## Ag3HfBr7 (Cm, No. 8)
GGA-PBEsol results
calculated density: 4.966 g/cc
⟨d_NN⟩: 2.559 Å
cell length a: 8.909 Å
length of lattice vector b: 9.805 Å
lattice parameter c: 8.325 Å
lattice angle β of the conventional cell: 102.6 °

## Co6SiSb (P4/mmm, No. 123)
GGA-PBEsol results
calculated density: 9.409 g/cc
⟨d_NN⟩: 2.433 Å
cell length a: 3.556 Å
lattice parameter c: 7.028 Å
avg. NN distance at the Co site (12 neighbors): 2.506 Å

## LiAg6Al (P4/mmm, No. 123)
GGA-PBEsol results
calculated density: 8.799 g/cc
⟨d_NN⟩: 2.780 Å
cell length a: 5.566 Å
lattice parameter c: 4.150 Å
avg. NN distance at the Li site (12 neighbors): 2.836 Å

## Cd3GeTe4 (Pm-3m, No. 221)
r²SCAN results
calculated density: 6.882 g/cc
⟨d_NN⟩: 3.028 Å
cell length a: 6.056 Å
avg. NN distance at the Ge site (6 neighbors): 3.028 Å

## Zr2W3TiC6 (P4mm, No. 99)
r²SCAN results
calculated density: 10.59 g/cc
⟨d_NN⟩: 2.181 Å
cell length a: 3.165 Å
lattice parameter c: 13.37 Å
avg. NN distance at the Zr site (6 neighbors): 2.251 Å

## VTe5 (Cmcm)
r²SCAN+rVV10 results
calculated density: 6.033 g/cc
⟨d_NN⟩: 2.773 Å
cell length a: 3.909 Å
length of lattice vector b: 14.37 Å
lattice parameter c: 13.50 Å
avg. NN distance at the V site (8 neighbors): 2.846 Å

## AgAlSeSO8 (C2/m, No. 12), C2/m ordered phase, 100% dissimilar pairs
HSE06 results
calculated density: 3.896 g/cc
⟨d_NN⟩: 1.635 Å
cell length a: 17.44 Å
length of lattice vector b: 5.169 Å
lattice parameter c: 8.139 Å
lattice angle β of the conventional cell: 119.7 °

## EuMgAl3 (I-4m2, No. 119)
GGA-PBEsol results
calculated density: 3.928 g/cc
⟨d_NN⟩: 2.757 Å
cell length a: 4.324 Å
lattice parameter c: 11.63 Å
avg. NN distance at the Eu site (16 neighbors): 3.465 Å

## Al5Sc3 (Cmmm, No. 65)
GGA-PBEsol results
calculated density: 3.091 g/cc
⟨d_NN⟩: 2.899 Å
cell length a: 8.317 Å
length of lattice vector b: 8.342 Å
lattice parameter c: 4.177 Å
average Al-site bond length (first coordination sphere): 3.067 Å

## Gd2CN2O2 (P-3m1)
GGA-PBEsol results
calculated density: 6.438 g/cc
⟨d_NN⟩: 1.818 Å
cell length a: 3.754 Å
lattice parameter c: 8.167 Å
avg. NN distance at the Gd site (7 neighbors): 2.398 Å
experiment: a = 3.781 Å (powder X-ray diffraction)

## Ca2Rh2Zn (Immm, No. 71)
r²SCAN results
calculated density: 5.823 g/cc
⟨d_NN⟩: 2.710 Å
cell length a: 4.080 Å
length of lattice vector b: 5.673 Å
lattice parameter c: 8.657 Å
avg. NN distance at the Rh site (4 neighbors): 2.678 Å

## FeCo2Rh (I-4m2, No. 119)
GGA-PBEsol results
calculated density: 10.02 g/cc
⟨d_NN⟩: 2.527 Å
cell length a: 3.574 Å
lattice parameter c: 7.176 Å
avg. NN distance at the Co site (12 neighbors): 2.530 Å

## ErSH (P-6m2, No. 187)
GGA-PBEsol results
calculated density: 7.844 g/cc
⟨d_NN⟩: 2.342 Å
cell length a: 3.668 Å
lattice parameter c: 3.641 Å
avg. NN distance at the Er site (3 neighbors): 2.117 Å

## CaAu5Ge2 (Immm, No. 71)
r²SCAN results
calculated density: 12.15 g/cc
⟨d_NN⟩: 2.590 Å
cell length a: 4.274 Å
length of lattice vector b: 7.257 Å
lattice parameter c: 10.31 Å
avg. NN distance at the Ge site (7 neighbors): 2.689 Å

## Hf3SnO2 (C2/m, No. 12)
r²SCAN results
calculated density: 11.99 g/cc
⟨d_NN⟩: 2.210 Å
cell length a: 10.15 Å
length of lattice vector b: 6.481 Å
lattice parameter c: 7.243 Å
lattice angle β of the conventional cell: 127.1 °

## WNi2 (I4/mmm, No. 139)
r²SCAN results
calculated density: 13.70 g/cc
⟨d_NN⟩: 2.504 Å
cell length a: 3.069 Å
lattice parameter c: 7.754 Å
avg. NN distance at the W site (10 neighbors): 2.546 Å

## W2VS3Se3 (Cm, No. 8)
rev-vdW-DF2 results
calculated density: 7.302 g/cc
⟨d_NN⟩: 2.427 Å
cell length a: 15.49 Å
length of lattice vector b: 3.245 Å
lattice parameter c: 7.347 Å
lattice angle β of the conventional cell: 112.2 °

## Cu4S (P-421c, No. 114)
GGA-PBEsol results
calculated density: 7.311 g/cc
⟨d_NN⟩: 2.257 Å
cell length a: 4.609 Å
lattice parameter c: 6.122 Å
avg. NN distance at the Cu site (2 neighbors): 2.336 Å

## Ti2Co2SiGe (Pm), Pm order with 58% unlike pairs
r²SCAN results
calculated density: 6.599 g/cc
⟨d_NN⟩: 2.391 Å
cell length a: 6.152 Å
length of lattice vector b: 3.735 Å
lattice parameter c: 13.77 Å
lattice angle β of the conventional cell: 90.01 °

## Au3AsSe4 (P-43m, No. 215)
r²SCAN results
calculated density: 7.937 g/cc
⟨d_NN⟩: 2.534 Å
cell length a: 5.900 Å
avg. NN distance at the Au site (4 neighbors): 2.569 Å

## RbKNaP (P63mc)
r²SCAN results
calculated density: 2.306 g/cc
⟨d_NN⟩: 3.256 Å
cell length a: 5.244 Å
lattice parameter c: 10.79 Å
avg. NN distance at the P site (3 neighbors): 3.028 Å

## NbTiMoO6 (P3m1, No. 156)
rVV10 results
calculated density: 5.156 g/cc
⟨d_NN⟩: 2.058 Å
cell length a: 2.918 Å
lattice parameter c: 14.54 Å
avg. NN distance at the O site (3 neighbors): 2.059 Å

## Ba2MnZnO2SeS (P3m1, No. 156)
HSE06 results
calculated density: 4.887 g/cc
⟨d_NN⟩: 2.231 Å
cell length a: 4.157 Å
lattice parameter c: 24.43 Å
avg. NN distance at the Ba site (3 neighbors): 2.540 Å

## NaS2TaO7 (Cmcm)
r²SCAN+D3(BJ) results
calculated density: 4.287 g/cc
⟨d_NN⟩: 1.680 Å
cell length a: 11.03 Å
length of lattice vector b: 7.459 Å
lattice parameter c: 7.160 Å
avg. NN distance at the Na site (4 neighbors): 2.367 Å

## Co3Zn2B2 (Cmmm, No. 65), opposite spins on successive (100) layers
GGA-PBEsol results
calculated density: 8.161 g/cc
⟨d_NN⟩: 2.095 Å

## W3VS8 (P-6m2, No. 187)
rev-vdW-DF2 results
calculated density: 6.690 g/cc
⟨d_NN⟩: 2.400 Å
cell length a: 3.172 Å
lattice parameter c: 24.47 Å
avg. NN distance at the S site (3 neighbors): 2.400 Å

## GaN4 (C2/m)
r²SCAN results
calculated density: 4.418 g/cc
⟨d_NN⟩: 1.418 Å
cell length a: 7.536 Å
length of lattice vector b: 3.075 Å
lattice parameter c: 5.116 Å
lattice angle β of the conventional cell: 127.1 °

## ScAg2SbS4 (P2/m, No. 10)
r²SCAN results
calculated density: 5.215 g/cc
⟨d_NN⟩: 2.675 Å
cell length a: 6.651 Å
length of lattice vector b: 3.850 Å
lattice parameter c: 6.765 Å
lattice angle β of the conventional cell: 110.2 °

## SbBSe (R-3m, No. 166)
r²SCAN+rVV10 results
calculated density: 6.136 g/cc
⟨d_NN⟩: 2.472 Å
cell length a: 3.478 Å
lattice parameter c: 32.79 Å
avg. NN distance at the Sb site (9 neighbors): 2.842 Å

## InCuGeS3 (Ama2, No. 40)
r²SCAN results
calculated density: 4.816 g/cc
⟨d_NN⟩: 2.362 Å
cell length a: 10.45 Å
length of lattice vector b: 11.65 Å
lattice parameter c: 3.933 Å
avg. NN distance at the Ge site (6 neighbors): 2.808 Å

## MnRhPd6 (Fmmm, No. 69)
GGA-PBEsol results
calculated density: 11.57 g/cc
⟨d_NN⟩: 2.697 Å
cell length a: 5.436 Å
length of lattice vector b: 7.676 Å
lattice parameter c: 10.96 Å
avg. NN distance at the Pd site (12 neighbors): 2.727 Å

## MgVN2 (R-3m, No. 166), opposite spins on successive (10-11) layers
GGA-PBEsol results
calculated density: 4.761 g/cc
⟨d_NN⟩: 2.054 Å